With HISS, we obtain for LaCuHf2N4 (Cmcm) a cell volume per atom of 12.6 Å^3/atom.
With HISS, we obtain for the F6 Ir1 K1 (11-20) surface (R-3m) (3.8 Å thick film) an E_vac − E_CBM of 6.26 eV.
With r²SCAN, we obtain for a neutral zinc antisite on the titanium site (ZnTi) (14-fold site) in N2 Ti4 Zn1 (Cmcm) (42-atom supercell, elemental reference states) an energy of formation of 2.09 eV.
Calculations on neutral interstitial oxygen (O_i) in Cu6 O8 Sn1 (Fm-3m) (30-atom supercell, elemental reference states) with r²SCAN yield an energy of formation of 0.68 eV.
Calculations on TiFeCoGa (F-43m) with PBEsol+DMFT yield a long-time d-shell moment in the paramagnet (maximum over sites) of 0.100 Bohr magnetons, a largest equal-time local magnetic moment of any d shell of 1.665 Bohr magnetons and a quasiparticle mass enhancement 1/Z of 1.419.
Calculations on Sc2 Si3 (Fdd2) with SevenNet-0 (machine-learned potential) yield a ΔHf of -0.64 eV/atom.
With HSE, we obtain for the Cu1 Hg2 In1 Se4 (010) surface (Cm) (4.2 Å thick film) a calculated direct gap Eg,dir of 2.177 eV.
With r²SCAN, we obtain for silicon-site antimony (SbSi) (site 1 of 3) in Co6 Si6 Ti1 (P-31m) (substituted fraction x = 1/18) a D(E) averaged from about 0.4 eV below to about 0.4 eV above EF of 0.516 states/eV per atom, a degree of spin polarisation around EF of -3.98 % and a largest local spin magnetic moment μ_spin of 0.495 Bohr magnetons.
With SevenNet-l3i5 (machine-learned potential), we obtain for the Nb1 Sc2 Si2 (101) surface (P4/mbm) (13.0 Å thick film) a surface formation energy of 1.87 J m⁻².
With optPBE-vdW, we obtain for Ni substituting for Co in Y5Co2Pt (Fmmm) (1 in 8) (remark: doubtful: it includes the strain energy of another functional's geometry) a substitution energy E_sub of -0.31 eV.
Calculations on Fe2 N1 S3 (Pm) with MACE-MPA-0 (machine-learned potential) yield a ΔHf of -0.12 eV/atom.
Calculations on Pt6 Sn1 Ti1 (P4/mmm) with TM yield a D(E) averaged from about 0.4 eV below to about 0.4 eV above EF of 0.441 states/eV per atom.
Calculations on the Ca1 Pt1 Zn2 (11-20) surface (R3m) (4.4 Å thick film) with r²SCAN yield a calculated bandgap of 0.00 eV.
Calculations on tin-site indium (In_Sn) in Pd9 Sn2 V1 (P4/mmm) (substituted fraction x = 1/4) with r2SCAN+D3(BJ)-ATM (remark: doubtful) yield a total spin magnetic moment of the cell of 2.408 Bohr magnetons.
Calculations on Mg substituting for Ag in AgCu4Bi (F-43m) (1 in 4) with DFT-LDA (remark: doubtful) yield a D(E) averaged from about 0.4 eV below to about 0.4 eV above EF of 0.249 states/eV per atom.
Calculations on a slab model of the (010) surface of Mg2 Si1 Zn1 (thickness ≈ 8 Å, indices referred to the ordered cell, Ca substituted for the outermost Mg) with GGA-PBEsol yield an average nearest-neighbor distance ⟨dNN⟩ of 2.610 Å, a vertical height h between the lowest and highest atoms of 7.113 Å and a nearest-neighbor distance between a substituted site and the rest of the film of 2.980 Å.
Calculations on Sr4PbSe5 (I4/m) with GGA-PBEsol yield a hole effective mass (harmonic mean over directions) of 0.360 mₑ, a shear modulus (VRH average) of 28.01 GPa, a Young's modulus (Voigt–Reuss–Hill average) of 70.10 GPa, a C11 of 100.7 GPa and a C12 of 25.05 GPa.
With GGA-PBEsol, we obtain for gallium-site germanium (GeGa) (site 3 of 3) in Ga3 In5 Sb8 (P1) (substituted fraction x = 1/6) a calculated occupied-unoccupied gap of 0.000 eV.
With rVV10, we obtain for tin-site bismuth (BiSn) in Nb1 S2 Se2 Sn1 (P-3m1) (substituted fraction x = 1/4) a substitution energy E_sub of 1.10 eV.
With rev-vdW-DF2, we obtain for the Al1 Cu1 Zn2 (100) surface (I4/mmm) (7.5 Å thick film) (remark: doubtful: it includes the strain energy of another functional's geometry) a surface formation energy of 1.21 J m⁻².
With GGA-PBEsol, we obtain for a neutral magnesium antisite on the copper site (MgCu) (site 3 of 3) in Cu3 Ir1 Mg4 (P4/mmm) (32-atom supercell, elemental reference states) an energy of formation of 0.66 eV.
With HSEsol, we obtain for a neutral Ca vacancy in CaCuAs (P-6m2) (24-atom cell) a D(E) averaged from about 0.4 eV below to about 0.4 eV above EF of 0.208 states/eV per atom.
With PET-OMat-S (machine-learned potential), we obtain for Ag1 Al1 Co2 (P-6m2) (remark: without LO-TO splitting) a top zone-centre optical mode of 326 1/cm.
With r²SCAN, we obtain for germanium-site aluminum (AlGe) (site 3 of 3) in Ge1 Li1 Se2 (P-1) (substituted fraction x = 1/6) a calculated widest gap in the density of states around EF of 1.601 eV and a calculated occupied-unoccupied gap of 0.000 eV. In experiments on undoped Ge1 Li1 Se2 (P-1), the band gap is 2.08 eV (UV-visible-NIR diffuse reflectance).